Simulation summary

HSE06 hybrid DFT run on LiSc(CN₂)₂ [No. 12] finished: volume = 11.4 Å³ per atom
optB86b-vdW run on Sb₂OS₂ [No. 129] finished: volume = 20.1 Å³ per atom; vs experiment: Sb2OS2 (P-1): volume 22.01 Å³/atom (diffraction)
r²SCAN+rVV10 run on Pb₃GeS₄ [No. 198] finished: formation energy = -0.57 eV per atom
GGA-PBE run on CoAlV₂O₈ [No. 8] finished: electronic permittivity = 8.95, lowest optical vibration at Γ = 134 cm⁻¹, highest vibration at Γ, with the longitudinal shift = 981 cm⁻¹, static birefringence = 2.55, lowest polar vibration = 134 cm⁻¹
PBEsol, quasi-harmonic to first order run on La2NiGa10 [I4/mmm] finished: mean linear thermal expansion from 300 to 1000 K by PBEsol = 15.4 10⁻⁶/K, mean linear thermal expansion at 300 K by PBEsol = 14.8 10⁻⁶/K, mean Grüneisen parameter at 300 K by PBEsol = 1.68, thermal pressure coefficient at 300 K by PBEsol = 3.61 MPa/K
r²SCAN+rVV10 run on K4HfTe3Cl2 [C2/m] finished: formation energy = -1.62 eV per atom
r2SCAN meta-GGA run on SrN₂ [No. 139] finished: largest atomic moment = 0.27 μB, magnetisation = 0.00 T, size of the spin polarisation at Fermi level = 0.0 %, lead of parallel spins over the best other order = -65 meV per magnetic atom
r2SCAN meta-GGA run on B20 RuGe [No. 198] finished: theoretical band gap = 0.19 eV; vs experiment: band gap 0.15 eV (B20 cubic, ceramic, electrical resistivity)
r2SCAN meta-GGA run on ScRhH [No. 123] finished: phonon-limited resistivity at 300 K along the best direction in r2SCAN = 3.21 μΩ cm, ratio of the highest to the lowest resistivity by direction in r2SCAN = 5.08, phonon-limited resistivity at 77 K by Ziman's formula in r2SCAN = 1.03 μΩ cm, rise of the phonon-limited resistivity with temperature at 300 K in r2SCAN = 0.409 % per K, Drude lifetime of the electrons at 300 K in r2SCAN = 25.0 fs, plasma energy in r2SCAN = 5.32 eV
r2SCAN meta-GGA run on Nb3In [Pm-3n] finished: formation energy = -0.05 eV per atom
r2SCAN meta-GGA run on Ba₂PbTiO₆ [No. 166] finished: electronic permittivity = 5.76, lowest optical vibration at Γ = -145 cm⁻¹, highest vibration at Γ, with the longitudinal shift = 728 cm⁻¹
r2SCAN meta-GGA run on LaPdSn [No. 189] finished: formation energy = -0.98 eV per atom
r²SCAN+rVV10 run on Hg(IO₃)₂ [No. 147] finished: magnetic moment = 0.00 μB per atom
r2SCAN meta-GGA run on NaZnAs [No. 29] finished: electron effective mass = 0.17 electron masses
r2SCAN meta-GGA run on CaSnSiS₄ [No. 62] finished: density = 2.91 g/cm³, energy above competing phases = 3 meV/atom, cohesive energy = 4.31 eV/atom
the Bethe-Salpeter equation (on r²SCAN's bands) run on Pb(OH)Cl [No. 12] finished: binding energy of the lowest singlet exciton by the Bethe-Salpeter equation = 0.370 eV